First-principles data

| formula | symmetry | method | bulk modulus [GPa] | measured |
|---|---|---|---|---|
| Sn6CuNi5 | P-3m1 | PET-OMat-S (machine-learned potential) | 106 | - |
| Ru3Ta | Pm-3m | MACE-MPA-0 (machine-learned potential) | 259 | - |
| Mo6SbSe8 | R-3 | PET-OMAD-S (machine-learned potential) | 68 | - |
| AlF3 | Pm-3m | PET-MAD-S 1.6 (machine-learned potential) | 129 | AlF3 (R-3c): bulk modulus = 53.06 GPa (powder, 295 K, diamond-anvil X-ray diffraction) |
| TaNaSeS | P-6m2 | PET-OMAD-S+D3(BJ) (machine-learned potential) | 83 | - |
| BiAsS4 | I41/a | SevenNet-l3i5 (machine-learned potential) | 47 | - |
| ordered In0.25Ga0.75As | P-4m2 | PET-OMat-S+D3(BJ) (machine-learned potential) | 63 | - |
| AlInZr4N2 | P-6m2 | PET-OMAD-S (machine-learned potential) | 131 | - |
| CuAgCo | Imm2 | SevenNet-0 (machine-learned potential) | 116 | - |
| SrHgN | P42/mmc | GGA-PBE | 50 | - |
| Ru2WLi | Fm-3m | GGA-PBE | 225 | - |
| cubic Laves phase PbAu2 | - | GGA-PBE | 87 | - |
| MgIn2As2 | R-3m | PET-MAD-S 1.6 (machine-learned potential) | 55 | - |
| Th2PO2I | P4mm | r²SCAN | 47 | - |
| TiN | - | MS2 | 308 | bulk modulus = 292 GPa |
| CuAu-ordered GaP0.5As0.5 | P-4m2 | PBE+D3(BJ) | 76 | - |
| MoZrN2 | P-6m2 | PET-MAD-S 1.6 (machine-learned potential) | 225 | - |
| KRuHf2O6 | C2/m | MACE-MPA-0 (machine-learned potential) | 74 | - |
| TaYO4 | Cmmm | GGA-PBEsol | 186 | - |
| half-Heusler ScNiSb | F-43m | CHGNet 0.3.0 (machine-learned potential) | 75 | - |
| Ga2AuLi | Fm-3m | GGA-PBEsol | 82 | - |
| Al3YO6 | C2/m | MACE-MPA-0 (machine-learned potential) | 138 | - |
| ordered ZrSi0.75Ge0.25 | P2/m | PET-OMAD-S (machine-learned potential) | 118 | - |
| InZnScO4 | R3m | GGA-PBE | 142 | - |